Computed values

According to r2SCAN meta-GGA, orthorhombic Ga5Ta10GeC2 (space group No. 38) has a mean atomic volume of 15.1 A^3/atom.
Experimentally, CoGeTe (orthorhombic, Pbca) has a band gap of 0.6 eV (approximate). According to HSE06 hybrid DFT, monoclinic CoGeTe (space group No. 14) has a computed E_gap of 0.65 eV.
At the r2SCAN meta-GGA level, perovskite NbCaO3 shows a minimum principal-axis plasma energy ħω_p,min of 3.88 eV, a middle principal plasma frequency normalised by the highest of 0.95, a solar absorptance of a flat surface of 48 %, a visible light transmission (VLT) at 10 nm film thickness of 96 %, a −Re(ε)/Im(ε) at a wavelength of 633 nm of 0.96 and a reflectance at 633 nm of 42 %.
At the r2SCAN meta-GGA level, a (10-1)-oriented surface of monoclinic K2GeH2 (space group No. 11) shows a surface energy per unit area of 0.30 J m-2.
At the r2SCAN meta-GGA level, monoclinic CaB2C14 (space group No. 6) shows a modulus of rigidity of 91 GPa and a Young's modulus of elasticity of 220 GPa.
According to r2SCAN meta-GGA, monoclinic GeTa2O6 (space group No. 15) has a ρ of 7.77 g/cm³, a ΔE vs. competing phases of 22 meV per atom and an E_coh per atom of 6.78 eV/atom.
According to r2SCAN meta-GGA, a (111)-oriented surface of cubic Al3Ru (space group No. 221) has a surface energy per unit area of 0.90 J m-2.
According to r²SCAN, for the best-conducting or the mean polarisation, trigonal Zr2BaN3 (space group No. 164) (remark: above a zero of ε1 at 1.69 eV that is too damped to count) has a lowest plasmon energy for the electric field along the most conductive direction or averaged over directions of 12.45 eV.
At the r²SCAN+rVV10 level, orthorhombic TiZr2S3Br3 (space group No. 59) shows a computed E_gap of 0.00 eV.
At the r²SCAN+rVV10 level, As3Se2 (space group R-3m) shows a modulus of rigidity of 17 GPa and a Young's modulus of elasticity of 45 GPa.
At the r2SCAN meta-GGA level, HfTi2TaN4 (space group P-3m1) shows a magnetization M of 0.00 μ_B/atom.
According to a learned potential, on a structure that the potential relaxed and DFT didn't, tetragonal NiNb4Ge (space group No. 124) has a volume after relaxation with a machine-learning interatomic potential instead of DFT of 16.16 A^3/atom, a ΔEf with both energy and relaxation from an ML potential instead of DFT of -0.286 eV/atom and a ML-potential decomposition energy (negative if stable, structure relaxed by the potential and not by DFT) of 45 meV per atom.
According to r²SCAN+rVV10, a (010)-oriented surface of monoclinic SiO4S (space group No. 14) has a surface energy per unit area of 0.13 J m-2.
According to vdW-DF-cx, trigonal SbSe (space group No. 164) has a mean atomic volume of 27.2 A^3/atom.
According to HSE06 hybrid DFT, Ra6Zr2Ti3SnO18 (space group P-3m1) has a computed E_gap of 4.08 eV.
At the r2SCAN meta-GGA level, the (101) surface of Al2CN (space group P-4m2) shows a surface energy per unit area of 0.75 J m-2.
According to r2SCAN meta-GGA, CaTiO3 (space group Pca21) (remark: without LO-TO splitting) has a highest Γ-point phonon frequency of 832 cm⁻¹.
According to r2SCAN meta-GGA, a (10-1)-oriented surface of monoclinic Ti2PoO6 (space group No. 12) has a surface energy per unit area of 0.67 J m-2.
According to HSE06 hybrid DFT, monoclinic Sc5Cu9Se12 (space group No. 3) has a computed smallest direct band-gap energy Eg,dir of 1.55 eV.
According to HSE06 hybrid DFT, RhPS (space group Pca21) has a computed E_gap of 2.23 eV.
In experiments on TaO2 (I41/a), the volume is 11.31 Å³/atom (diffraction). According to r²SCAN+rVV10, rutile TaO2 (space group P42/mnm) has a mean atomic volume of 11.6 A^3/atom.
At the r2SCAN meta-GGA level, tetragonal Ag3Ti4 (space group No. 139) shows a modulus of rigidity of 45 GPa and a Young's modulus of elasticity of 121 GPa.
According to r2SCAN meta-GGA, a (11-22)-oriented surface of hexagonal Pb2Pd3Sb (space group No. 194) has a WF of 4.32 eV.
According to r2SCAN meta-GGA, orthorhombic Ta2Bi4PbO11Te (space group No. 26) has a ρ of 9.50 g/cm³, a ΔE vs. competing phases of 18 meV per atom and an E_coh per atom of 5.14 eV/atom.